Computed values

NbTiSr2O6 [#123] was studied in revPBE, where its mean density of states in a window of roughly ±0.2 eV centred on EF equals 0.195 states/eV per atom. Within SCAN, MnSeO4 [#63] (ferromagnetic (001) sheets with alternating magnetization) is found to have a magnetic moment per atom of 0.00 μ_B/atom. Within PBEsol, HfMoN [P3m1] is found to have a product of resistivity and electron mean free path, averaged over directions of 14.22 10⁻¹⁶ Ω m², a basal-plane resistivity scaling figure of merit (ρ0λ) of 14.13 10⁻¹⁶ Ω m², a c-axis resistivity–mean free path product of 14.38 10⁻¹⁶ Ω m², a Poisson's ratio (Hill) of 0.275, a polycrystalline longitudinal elastic wave velocity vl of 5.893 km/s and a transverse wave speed cT in a polycrystalline solid of 3.283 km/s. Fe [#139] was studied in LDA, where its mean density of states in a window of roughly ±0.4 eV centred on EF equals 1.416 states/eV per atom and its highest spin magnetic moment among all atomic sites equals 1.309 μB. In the lab, Fe (γ, Fm-3m) shows an ordered moment of 0.7 μB (for Fe, neutron diffraction). Within WC, Sn2Mn [#140] (ε_biax = -2.25% in the (100) plane, all other strains zero) is found to have a magnetic moment per atom of 0.64 μ_B/atom. NbTa2HfC4 [#160] (lattice fixed to that of HfTa2VC4) was studied in PBEsol, where its mean nearest-neighbor separation equals 2.196 Å and its ⟨dNN⟩ (Nb site, 6-fold coordination) equals 2.197 Å. B32 TlNa was studied in PBE+D3(BJ) (remark: without LO-TO splitting), where its highest-frequency Γ mode without LO–TO splitting equals 160 cm⁻¹. Pt6Si5 [P21/m] was studied in SCAN, where its mean density of states in a window of roughly ±0.4 eV centred on EF equals 0.159 states/eV per atom. Within r2SCAN+rVV10, ordered AlP0.5Sb0.5 [#160] (ε_biax = +2% in the (0001) plane) is found to have a total energy per atom referenced to zero strain of 8.841 meV atom⁻¹ and a mean biaxial stress (tension positive) of 2.825 GPa. Within PBE, LiTaRu2 [Fm-3m] (on the lattice of LiWRu2) is found to have a compression modulus of 224 GPa. KNbO3 [Pm-3m] (+2% biaxial strain in the (001) plane) was studied in PBE, where its total energy per atom referenced to zero strain equals 13.08 meV atom⁻¹ and its mean biaxial stress (tension positive) equals 7.638 GPa. Within r2SCAN+D3(BJ)-ATM, KLaHf2O6 [P4/mmm] is found to have an electron effective mass m* of 1.13 m₀. A two-dimensional crystal of ordered TlCl0.5I0.5 (biaxial in-plane strain ε = +3%) was studied in PBE, where its lowest optical-branch frequency at the BZ center (negative for an imaginary mode) equals -50.06 cm⁻¹. ReSSe [R3m] (on the lattice of HfSSe) was studied in rev-vdW-DF2, where its mean nearest-neighbor separation equals 2.503 Å and its ⟨dNN⟩ (Re site, 6-fold coordination) equals 2.522 Å. Within PET-OMat-S (machine-learned potential), CoNiAl [Cm] (+2% biaxial strain in the (001) plane, other dimensions held) is found to have a total energy per atom referenced to zero strain of 10.41 meV atom⁻¹ and a mean biaxial stress (tension positive) of 6.818 GPa. Within PET-OMat-S (machine-learned potential), PVO4 [#65] is found to have an atomic volume of 9.2 Å³ per atom. In experiments on PVO4 (Cmcm), the volume is 10.65 Å³/atom (diffraction). In6AsSb5 [#8] was studied in MACE-MPA-0 (machine-learned potential), where its lowest optical-branch frequency at the BZ center (negative for an imaginary mode) equals 35.27 cm⁻¹. Within PBEsol, Mo2TaN3 [#164] (at 9 GPa) is found to have a calculated electronic band gap of 0.00 eV. Within PET-MAD-S 1.6+D3(BJ) (machine-learned potential), rhombohedral TiBaO3 (ε_biax = +4.5% in the (0001) plane, all other strains zero) is found to have a total energy per atom referenced to zero strain of 45.02 meV atom⁻¹ and a mean biaxial stress (tension positive) of 11.07 GPa. A two-dimensional crystal of PtTe2 was studied in HSE06, where its calculated direct band gap equals 1.567 eV. WP2 [#12] (at 6 GPa) was studied in r2SCAN, where its distance from phosphorus to the furthest atom in its first coordination sphere equals 2.738 Å and its volume change equals -2.859 %. MgSiNSb [#156] was studied in SevenNet-0+D3(BJ) (machine-learned potential) (remark: doubtful: it relaxed to a cell whose proportions differ from the given one's by over 8%), where its atomic volume equals 18.7 Å³ per atom. Within PBE, wurtzite CdS [#186] (ε_biax = +3% in the (0001) plane, all other strains zero) (remark: without LO-TO splitting) is found to have a highest-frequency Γ mode without LO–TO splitting of 257 cm⁻¹. When CdS (F-43m) is measured, the highest zone-centre phonon is 246 cm⁻¹ (film, 4.1 nm, 100 K, in situ resonant Raman). Within PBE, CeY3O4 [#38] (at 15 GPa) is found to have a unit-cell parameter a of 3.611 Å, a unit-cell parameter b of 7.266 Å, a c lattice constant of 10.32 Å, a calculated density of 5.774 g cm⁻³, a mean nearest-neighbor separation of 2.209 Å and a ⟨dNN⟩ (Y site, 4-fold coordination) of 2.211 Å.